{"formula": "Ca4Zn2N2BiSb", "sg": "P4/mmm", "case": "P4/mmm atomic arrangement with 100% mixed pairs", "xc": "DFT (r2SCAN)", "electronic DOS in a window of about ±0.4 eV centered on the Fermi energy [states/eV per atom]": 0.109, "ΔE relative to the I4/mmm configuration [meV atom⁻¹]": -0.773}
{"formula": "intermetallic MnCoZn2", "sg": "I4/mmm", "xc": "DFT (PBEsol)", "electronic DOS in a window of about ±0.2 eV centered on the Fermi energy [states/eV per atom]": 0.548, "average Fermi velocity [10⁵ m/s]": 4.210, "spin polarization ratio near the Fermi energy [%]": -38.01, "Hill-averaged shear modulus GH [GPa]": 54.87, "VRH-averaged elastic modulus E [GPa]": 146.2, "C11 [GPa]": 177.0}
{"formula": "Sr2Pb4O4BrCl3", "sg": "P1", "case": "-3% biaxial strain in the (001) plane", "xc": "hybrid DFT (HSE06)", "calculated Eg (direct) [eV]": 3.229}
{"formula": "scandium iron aluminum germanide Sc2FeAl4Ge2", "sg": "I4/mmm", "xc": "LAK", "electronic DOS in a window of about ±0.2 eV centered on the Fermi energy [states/eV per atom]": 0.401}
{"formula": "TaVSiC3", "sg": "P3m1", "xc": "BLYP", "electronic DOS in a window of about ±0.2 eV centered on the Fermi energy [states/eV per atom]": 0.473}
{"formula": "scandium indium selenide ScInSe2", "sg": "R-3m", "xc": "SevenNet-0 (machine-learned potential)", "remark": "without LO-TO splitting", "top zone-centre optical mode [cm-1]": 209}
{"formula": "intermetallic BaAgNiAl5", "sg": "C2/m", "case": "under uniaxial strain of -1.5% in the [010] direction", "xc": "DFT (r2SCAN)", "electronic DOS in a window of about ±0.4 eV centered on the Fermi energy [states/eV per atom]": 0.302, "E(ε) − E(0) [meV atom⁻¹]": 1.612, "tension-positive uniaxial stress [GPa]": -1.762}
{"formula": "Ir", "xc": "r2SCAN-L", "electronic DOS in a window of about ±0.2 eV centered on the Fermi energy [states/eV per atom]": 0.984, "average Fermi velocity [10⁵ m/s]": 7.444}
{"formula": "ordered In0.5Ga0.5S0.5Se0.5", "case": "sheet, in-plane εxx = εyy = -0.75%", "xc": "HSE06@PBE", "CBM depth below vacuum [eV]": 3.34}
{"formula": "intermetallic Fe5Ga3", "sg": "Cmmm", "xc": "DFT (PBEsol)", "electronic DOS in a window of about ±0.2 eV centered on the Fermi energy [states/eV per atom]": 1.004, "spin polarization ratio near the Fermi energy [%]": -52.94, "maximum site-projected spin moment [μB]": 2.478, "E_MCA (positive: easy axis, negative: easy plane) [meV atom⁻¹]": 0.002, "magnetocrystalline anisotropy energy density (positive for an easy axis) [MJ/m³]": 0.035, "element-resolved orbital moment for the most magnetic element [μB]": 0.049}
{"formula": "intermetallic Ti3WRu3Co", "sg": "P4mm", "xc": "DFT (r2SCAN)", "net spin moment [μB per atom]": 0.26}
{"formula": "intermetallic Zr3TaNb8", "sg": "R3m", "case": "(10-10) biaxial strain, ε = +1%", "xc": "DFT (r2SCAN)", "a-axis length [angstrom]": 5.463, "c-axis length [angstrom]": 27.32, "ρ_calc [g/cm3]": 8.355, "average nearest-neighbour interatomic distance [angstrom]": 2.879, "minimum first-shell coordination distance d_min of Zr [angstrom]": 3.180, "distance from Zr to its farthest first-shell neighbor [angstrom]": 3.455}
{"formula": "Li3Ag2Cu", "sg": "Amm2", "case": "-3% biaxial strain in the (001) plane", "xc": "DFT (r2SCAN)", "calculated band-gap energy [eV]": 0.00}
{"formula": "ordered In0.5Al0.5P0.5As0.5", "sg": "P3m1", "case": "lattice parameters set to InAlPSb values", "xc": "DFT (PBEsol)", "C44 [GPa]": 27.16, "ν_VRH": 0.182, "speed of sound (longitudinal, polycrystalline) [km s⁻¹]": 4.618, "speed of sound (shear waves, polycrystal) [km s⁻¹]": 2.879, "θD^el [K]": 315.1}
{"formula": "CsAg2PS4", "sg": "I-42m", "xc": "HSE06@PBE", "calculated Eg (direct) [eV]": 2.845}
{"formula": "Pt", "sg": "R-3m", "case": "(0001) biaxial strain, ε = +2%", "xc": "MEAM (force field)", "E(ε) − E(0) [meV atom⁻¹]": 12.18, "avg. in-plane stress (+ = tension) [GPa]": 6.202}
{"formula": "intermetallic PtLi7", "sg": "Fm-3m", "case": "(001) biaxial strain, ε = +3%", "xc": "hybrid DFT (HSE06)", "remark": "doubtful: the k-mesh, or the interpolation on it, may be too coarse", "electronic DOS in a window of about ±0.2 eV centered on the Fermi energy [states/eV per atom]": 0.255}
{"formula": "lanthanum sodium selenide LaNa3Se3", "sg": "R-3", "xc": "hybrid DFT (HSE06)", "calculated Eg (direct) [eV]": 3.531, "median of the optical transition energies [eV]": 6.101}
{"formula": "molybdenum vanadium rhenium telluride Mo2VReTe8", "sg": "Imm2", "xc": "evGW@r2SCAN", "calculated band-gap energy [eV]": 0.93}
{"formula": "Cr2Co", "sg": "Fd-3m", "case": "on the lattice of Cr2Ru", "xc": "LAK", "calculated band-gap energy [eV]": 0.00}
{"formula": "SrTiO3", "sg": "P4mm", "case": "on the lattice of BaTiO3", "xc": "GW (G₀W₀@PBEsol)", "calculated Eg (direct) [eV]": 4.174, "experiment": "unstrained SrTiO3 (cubic perovskite, Pm-3m): smallest direct gap = 3.77 eV (single crystal, 300 K, spectroscopic ellipsometry)"}
{"formula": "intermetallic NbAuGa", "sg": "P63/mmc", "xc": "PET-MAD-S 1.6 (machine-learned potential)", "remark": "without LO-TO splitting", "top zone-centre optical mode [cm-1]": 213}
{"formula": "cobalt nickel arsenide CoNiAs", "sg": "F-43m", "xc": "DFT (r2SCAN)", "remark": "doubtful", "enthalpy of formation [eV per atom]": -0.14}
{"formula": "C2H4S2", "sg": "Pna21", "case": "under +1.5% shear between [010] and [100]", "xc": "r2SCAN+D4", "remark": "doubtful: the cell may not be fully relaxed", "calculated Eg (direct) [eV]": 2.370}